With r2SCAN, we obtain for an atomically thin sheet of NbSeI<sub>2</sub> (remark: doubtful) a CBM effective mass of 0.35 m0.
With PBE, we obtain for HfSiC<sub>2</sub> (space group No. 156) (P3m1-ordered, unlike-pair fraction 38%) an average volume per atom of 13.3 Å3/atom.
With PBEsol, we obtain for NbHfPb<sub>2</sub>O<sub>6</sub> (space group No. 123) (-0.75% isotropic strain within the (001) plane) a density of electronic states g(E) within roughly 0.2 eV on either side of the Fermi level of 0.356 states/eV per atom and an average in-plane stress (tensile positive) of -3.025 GPa.
Calculations on Ga<sub>2</sub>Zn<sub>3</sub>O<sub>6</sub> (space group No. 160) with MACE-MPA-0 (machine-learned potential) yield a lowest optical phonon frequency at Γ (imaginary shown as negative) of 56.48 1/cm.
With LDA, we obtain for SnGe (space group F-43m) (+3% biaxial strain in the (001) plane) (remark: without LO-TO splitting) a top zone-centre optical mode of 228 1/cm.
Calculations on Sc<sub>2</sub>CS (space group No. 160) (lattice fixed to that of Ga<sub>2</sub>CS) with LDA (remark: doubtful; without LO-TO splitting) yield a top zone-centre optical mode of 747 1/cm.
With PBE+D3(BJ), we obtain for SbBr4 (space group Cmmm) (on the lattice of SbI4) a density of electronic states g(E) within roughly 0.4 eV on either side of the Fermi level of 0.629 states/eV per atom.
With vdW-DF-cx, we obtain for ordered Mg<sub>0.5</sub>Zn<sub>0.5</sub>O (space group No. 156) a ΔE<sub>f</sub> of -2.31 eV per atom.
Calculations on ordered MoS<sub>0.5</sub>Te<sub>1.5</sub> (space group No. 156) (-1% isotropic strain within the (0001) plane) with rev-vdW-DF2 yield a lattice parameter a of 3.404 angstrom, a c of 13.68 angstrom, a crystallographic density D<sub>x</sub> of 7.342 g/cm^3, an average nearest-neighbor distance ⟨d<sub>NN</sub>⟩ of 2.626 angstrom, a shortest Mo–neighbor distance in the first coordination shell of 2.448 angstrom and a maximum first-shell Mo–neighbour separation r<sub>max</sub> of 2.729 angstrom.
With PBEsol, we obtain for PbSnGeSi (space group No. 25) (-3% isotropic strain within the (001) plane) an average volume per atom of 28.2 Å3/atom.
With PBEsol, we obtain for Rh (space group Fm-3m) a crystallographic density D<sub>x</sub> of 12.53 g/cm^3, an average nearest-neighbor distance ⟨d<sub>NN</sub>⟩ of 2.681 angstrom, a lattice parameter a of 3.792 angstrom and a mean distance d<sub>avg</sub> of the 12 nearest atoms from the Rh site of 2.681 angstrom. Experimentally, it has a density of 12.5 g/cm³ (cubic) and a = 3.82 Å (fcc).
Calculations on ZnMgTl<sub>2</sub>H<sub>6</sub> (space group No. 225) with HSEsol (remark: doubtful: the step to a band edge, which was taken from another method's bands, may not hold here) yield a computed smallest valence-to-conduction band gap at the same k-point of 1.606 eV.
Calculations on B2 ZnAg with r2SCAN yield a bulk modulus B<sub>0</sub> of 108 GPa.
With r2SCAN+D4, we obtain for trigonal tellurium (remark: without LO-TO splitting) a top zone-centre optical mode of 140 1/cm. In the lab, Te (P3121) shows a highest zone-centre phonon of 140 cm⁻¹ (trigonal, 300 K, Raman scattering).
Calculations on RbCdBr<sub>3</sub> (rubidium cadmium bromide) (space group No. 221) with rSCAN yield a ΔE<sub>f</sub> of -1.50 eV per atom. In the lab, RbCdBr3 (Pnma) shows a formation enthalpy of -727 kJ/mol (by solution calorimetry).
Calculations on Fe<sub>2</sub>BiAlO<sub>6</sub> (space group No. 146) with CHGNet 0.3.0 (machine-learned potential) yield a single-crystal elastic constant C44 of 40.64 GPa, a ν (Hill average) of 0.352, a longitudinal sound speed in the polycrystalline material of 5.463 km/s, a transverse acoustic velocity v<sub>T</sub> in polycrystalline form of 2.612 km/s and a θ<sub>D</sub>^el of 388.0 K.